Formula & Space group & System & Functional & Result & experiment \\
\hline
Ba6GeN2Te & P-6m2 & +0.5% biaxial strain in the (0001) plane & PET-MAD-S 1.6 (machine-learned potential) & average volume per atom 32.8 Å³/atom & - \\
Ti$_{2}$NbN$_{3}$ & C2/m, No. 12 & (001) in-plane biaxial strain of -3% & PBEsol & lattice parameter a 15.19 angstrom; cell length b 2.920 angstrom; unit-cell parameter c 5.355 angstrom; density ρ 6.797 g/cc; mean nearest-neighbor separation 2.085 angstrom; shortest center-to-vertex distance in the Ti coordination polyhedron 2.055 angstrom & - \\
KNaMgF$_{4}$ & I4mm, No. 107 & (001) in-plane biaxial strain of -2.4% & HSE06@PBE & calculated band gap 8.53 eV & - \\
Ba2TiSi2O8 & P4bm & - & r2SCAN & average volume per atom 14.7 Å³/atom & volume 14.54 Å³/atom (diffraction) \\